Calculated properties

monoclinic HgZn2CdSSe3 (#8)
functional: hybrid DFT (HSE06)
frequency of the lowest Γ-point optical mode (negative values denote imaginary frequencies): 30.29 cm⁻¹

tetragonal Sr2GeO4 (#139), (001)-plane biaxial strain: +1%
functional: DFT (r2SCAN)
theoretical minimum direct band gap: 3.891 eV

orthorhombic Ta3TeS (#63)
functional: DFT (r2SCAN)
remark: doubtful: it includes the strain energy of another functional's geometry
formation energy referenced to the I4/mmm phases of Ta3Te2 and Ta3S2: -22.65 meV atom⁻¹

MnHfO3 (R-3)
functional: B3PW91
theoretical minimum direct band gap: 5.322 eV
maximum local spin moment: 4.570 μB

monoclinic MoTeSe (#8)
functional: DFT (LDA)
harmonic mean of the directional hole effective masses: 1.116 mₑ

monoclinic SrO2 (#15), (001)-plane biaxial strain: -0.75%
functional: DD-RSH-CAM
theoretical Eg: 7.33 eV

trigonal NiPtSn2 (#164), lattice fixed to that of NiPtBi2
functional: r2SCAN-L
DOS within ~0.2 eV of EF: 0.513 states/eV per atom
Fermi-surface average of vF: 7.520 10⁵ m/s

kesterite-type Cu2ZnSnS4, -1.5% axial strain in the [001] direction
functional: PBEsol+D3(BJ)
V/N: 18.9 Å3/atom
experiment: unstrained Cu2ZnSnS4 (I-4): volume = 20.02 Å³/atom (293 K, diffraction)

ScN (P-6m2)
functional: WC
V/N: 11.5 Å3/atom
experiment: ScN (Fm-3m): volume = 10.94 Å³/atom (diffraction)

tetragonal Cs2MoOBr5 (#107), (001)-plane biaxial strain: -1.5%
functional: DFT-PBEsol
remark: without LO-TO splitting
highest phonon wavenumber at q = 0 (without LO–TO splitting): 957 cm⁻¹

rhombohedral Cd5S3SeTe (#160)
functional: DFT-PBEsol
formation energy from the elements: -0.55 eV/atom

monoclinic BaCuBSe3 (#12)
functional: DFT (r2SCAN)
electron effective mass m*: 0.44 mₑ